Simulation summary

BiSbSe<sub>2</sub>Te, 2D form, +1.5% in-plane biaxial strain | PET-OMat-S+D3(BJ) (machine-learned potential) | E<sub>strain</sub> 2.759 meV per atom | average in-plane stress σ<sub>2D</sub> (+ tensile, − compressive) 0.985 N/m
orthorhombic BaSr<sub>2</sub>Ti<sub>3</sub>O<sub>9</sub> (space group Cmmm) | DFT-PBEsol (remark: doubtful) | harmonic mean of the directional hole effective masses 1.127 m_e
NiFe (space group R-3m) | LDA (VWN) | DOS within ~0.2 eV of E<sub>F</sub> 1.231 states/eV per atom | spin polarization near E<sub>F</sub> -46.99 % | maximum spin magnetic moment on a single atom 2.547 μB [measured: Fe0.5Ni0.5 (alloy, Fm-3m): ordered moment = 2.54 μB (single crystal, for Fe, 300 K, disordered, neutron scattering)]
Sb4Se3Te3 (space group P-1), -1% biaxial strain in the (001) plane | r2SCAN+D3(BJ) | calculated bandgap 0.00 eV [measured: unstrained Sb2Se1.5Te1.5 (alloy): optical gap = 0.09 eV (optical properties)]
orthorhombic NbMo<sub>3</sub> (space group Cmmm) | DFT-PBEsol | v<sub>t</sub> (polycrystal) 3.312 km/s | Debye temperature from elastic constants 439.5 K
orthorhombic Nb<sub>2</sub>WMo (space group Cmm2), -0.8% uniaxial strain parallel to [100] | DFT-PBE | a-axis length 3.201 Å | b-axis lattice constant 4.598 Å | c-axis lattice parameter 9.165 Å | crystallographic density D<sub>x</sub> 11.46 g/cm³ | mean nearest-neighbour (NN) spacing 2.746 Å | smallest first-neighbour distance of molybdenum 2.701 Å
CuCoPtNi (space group Pmmm) | DFT-PBE | magnetic moment per atom 0.72 μ_B/atom
cubic perovskite potassium germanium iodide | DFT (r2SCAN) | calculated bandgap 0.46 eV
InGaP2 (space group P3m1), -0.8% biaxial strain in the (0001) plane | MACE-MPA-0 (machine-learned potential) (remark: without LO-TO splitting) | highest Γ-point phonon frequency 340 cm⁻¹ [measured: unstrained InGaP2 (alloy, F-43m): highest zone-centre phonon = 372 cm⁻¹ (infrared transmission)]
cubic CsPbBr<sub>3</sub> (cesium lead bromide) (space group Pm-3m), same cell size and shape as CsPbI<sub>3</sub> | DFT-PBEsol | VRH shear modulus G 5.68 GPa | polycrystalline Young's modulus (Hill) 13.62 GPa | C<sub>11</sub> 19.30 GPa | C<sub>12</sub> 1.65 GPa | C<sub>44</sub> 4.20 GPa [measured: unstrained CsPbBr3 (Pnma): Young's modulus = 15.8 GPa]
monoclinic KNiSi<sub>2</sub>O<sub>6</sub> (space group C2/c) | DFT (r2SCAN) | maximum spin magnetic moment on a single atom 1.440 μB
B20 cobalt monosilicide | DFT-PBEsol | a-axis length 4.385 Å | crystallographic density D<sub>x</sub> 6.857 g/cm³ | mean nearest-neighbour (NN) spacing 2.297 Å | smallest first-neighbour distance of silicon 2.297 Å | first-shell Si bond distance (max.) 2.714 Å [measured: a = 4.45 Å (cP8), density = 6.65 g/cm³ (cubic)]